1. Al<sub>3</sub>BN<sub>4</sub> (P-43m): HSE06 hybrid DFT computed E<sub>g</sub> 4.66 eV
2. InGaAsBi (R3m), on the lattice of InGaAsSb: DFT (PBE) computed E<sub>g</sub> 0.00 eV
3. Ge2SiN4 (I-42d), -1.2% biaxial strain in the (001) plane: DFT (PBEsol) computed E<sub>g</sub> 2.63 eV
4. silicon phosphide, two-dimensional crystal, +1% in-plane biaxial strain: DFT (PBEsol) computed E<sub>g</sub> 1.78 eV
5. AlGa<sub>3</sub>N<sub>6</sub>Sc<sub>2</sub> (P3m1), +1% axial strain in the [0001] direction: vdW-DF2 computed E<sub>g</sub> 1.36 eV
6. O<sub>6</sub>PbSn<sub>2</sub>Sr (Amm2), +3% axial strain in the [010] direction: PBE+D3(BJ) computed E<sub>g</sub> 1.08 eV
7. P<sub>2</sub>PbSi (P3m1), using the PbSiAs<sub>2</sub> cell parameters: HSE06 hybrid DFT computed E<sub>g</sub> 0.00 eV
8. Ge<sub>11</sub>Si<sub>5</sub> (P3m1): HSE06 hybrid DFT computed E<sub>g</sub> 0.80 eV
9. WMoS2Se2 (Pm), +1.5% uniaxial strain along [100]: PBE+D3(BJ) computed E<sub>g</sub> 0.75 eV [experimental value: WMoS2Se2 (alloy, P63/mmc): optical gap = 1.74 eV (nanostructure, UV-Vis absorbance)]
10. Ge<sub>2</sub>O<sub>6</sub>TiZr (I4mm): revPBE computed E<sub>g</sub> 1.69 eV
11. SeTeW (P6<sub>3</sub>mc), +0.75% isotropic strain within the (0001) plane: DFT (PBEsol) computed E<sub>g</sub> 0.62 eV
12. AsGaInSb (Pmm2), +1.5% isotropic strain within the (010) plane: r2SCAN meta-GGA computed E<sub>g</sub> 0.00 eV